Calculated properties

crystal; space group; case; functional; remark; result; experimental value
tetragonal WCrO6; #123; at 12 GPa; DFT (PBEsol); -; V/N 12 A^3/atom; -
tetragonal Hf3ZrO8; #115; -1% biaxial strain in the (001) plane; DFT (PBE); -; lattice strain perpendicular to the (001) planes 0.450 %; -
orthorhombic lead selenide; #63; -1.2% uniaxial strain along [100]; rev-vdW-DF2; without LO-TO splitting; maximum zone-center phonon frequency (no LO-TO splitting) 132 cm⁻¹; -
Na2Li2Ta3NbO12; R3; -; DFT (PBEsol); -; calculated direct gap Eg,dir 3.222 eV; -
trigonal Mo4SSe4Te3; #156; +2% biaxial strain in the (0001) plane; PBE+D3(BJ); -; calculated band gap 0.0 eV; -
tin diselenide; -; sheet; SCAN; -; ionization potential 6.3 eV; -
proustite silver thioarsenite; -; -3.6% biaxial strain in the (0001) plane, other dimensions held; HSE06@PBE; -; calculated band gap 1.5 eV; unstrained Ag3AsS3 (proustite, R3c): band gap = 1.85 eV (powder, diffuse reflectance spectroscopy)
hexagonal ScIrSb; #189; -; DFT (PBEsol); -; formation energy from the elements -0.8 eV per atom; -
trigonal GaAlN2; #156; +1.5% uniaxial strain along [1-100]; HSE06@PBE; -; calculated band gap 4.1 eV; -
ZrN; P63/mmc; +0.5% uniaxial strain along [0001]; SevenNet-0 (machine-learned potential); -; "elastic strain energy 0.404 meV/atom; uniaxial stress (+ tensile, − compressive) 2.050 GPa"; -
rock-salt titanium nitride; #225; -; DFT (PBE); -; "electronic density of states near the Fermi level (within about 0.2 eV) 0.427 states/eV per atom; average electron speed at the Fermi level 7.000 10⁵ m/s"; -
hexagonal Mg2PrFeIn2; #189; -; DFT (PBE); -; V/N 23 A^3/atom; -